First-principles data

1. Sc3Al2InN6 (P31m): PET-OMat-S (machine-learned potential) formation energy -1.30 eV per atom
2. trigonal Ag<sub>2</sub>HgO<sub>4</sub>Ti (#164): PBEsol density of states within about 0.2 eV of the Fermi level 0.944 states/eV per atom
3. In2AlN2Sb (Pm): PET-OMat-S (machine-learned potential) bulk modulus 67 GPa
4. Ag3Cu2NiSn2 (Pm): PBE density of states within about 0.2 eV of the Fermi level 0.385 states/eV per atom
5. hexagonal Co<sub>3</sub>Ge<sub>2</sub>SiZr<sub>3</sub> (#174): SevenNet-l3i5 (machine-learned potential) lowest optical phonon at the zone centre (negative if imaginary) 92.47 cm⁻¹
6. tetragonal NbO<sub>8</sub>Rb<sub>3</sub> (#121), -1.5% biaxial strain in the (100) plane: MACE-MPA-0 (machine-learned potential) volume 17.4 Å³ per atom
7. GeSb<sub>2</sub>Se<sub>2</sub>Te<sub>2</sub>, sheet: LDA mean distance to the nearest neighbour 2.850 Å, height between the outermost atoms 10.32 Å, lattice constant a 4.055 Å, mean distance from the Ge site to its 6 nearest neighbours 2.895 Å
8. rock-salt GaAs (Fm-3m): PBE density of states within about 0.2 eV of the Fermi level 0.578 states/eV per atom, mean Fermi velocity 9.199 10⁵ m/s, shear modulus (Hill average) 21.85 GPa, Young's modulus (Hill average) 59.48 GPa, energy relative to the zinc blende structure 322.6 meV/atom, Poisson's ratio (Hill average) 0.361; vs measured: GaAs (F-43m): shear modulus = 48.7 GPa, Young's modulus = 117 GPa, Poisson's ratio = 0.24
9. beta-N<sub>4</sub>Si<sub>3</sub> (#176), -0.8% biaxial strain in the (0001) plane: PBEsol strain normal to the (0001) plane 0.355 %
10. orthorhombic FeMnNi<sub>5</sub>Pt (#71): PET-OMat-S (machine-learned potential) transverse speed of sound in a polycrystal 2.966 km/s, elastic Debye temperature 431.4 K
11. rutile O<sub>2</sub>Ti (#136): HSE06 calculated band gap 3.37 eV; vs measured: band gap = 3.0 eV (rutile)
12. rhombohedral InO<sub>3</sub>Sc (#155): MS2 calculated smallest direct gap 3.375 eV
13. cubic BiNiY (#216), on the lattice of YPtBi: PET-OMat-S (machine-learned potential) longitudinal speed of sound in a polycrystal 3.422 km/s, transverse speed of sound in a polycrystal 2.128 km/s, elastic Debye temperature 237.0 K
14. monoclinic O<sub>3</sub>SiZn (#8): rigid-ion Morse (force field) volume 10.0 Å³ per atom; vs measured: O3SiZn (C2/c): volume = 11.05 Å³/atom (diffraction)
15. tetragonal BiNb (#109), -0.8% biaxial strain in the (001) plane: PBE lattice constant a 3.824 Å, lattice constant c 12.65 Å, density 10.85 g/cm³, mean distance to the nearest neighbour 2.883 Å, shortest distance from Nb to its first shell of neighbours 2.883 Å, longest distance from Nb to its first shell of neighbours 2.884 Å
16. YGa2AlN4 (P2/m), on the lattice of YSc2AlN4: r²SCAN+rVV10 shear modulus (Hill average) 59.69 GPa, Young's modulus (Hill average) 154.6 GPa, Poisson's ratio (Hill average) 0.295, longitudinal speed of sound in a polycrystal 6.058 km/s, transverse speed of sound in a polycrystal 3.267 km/s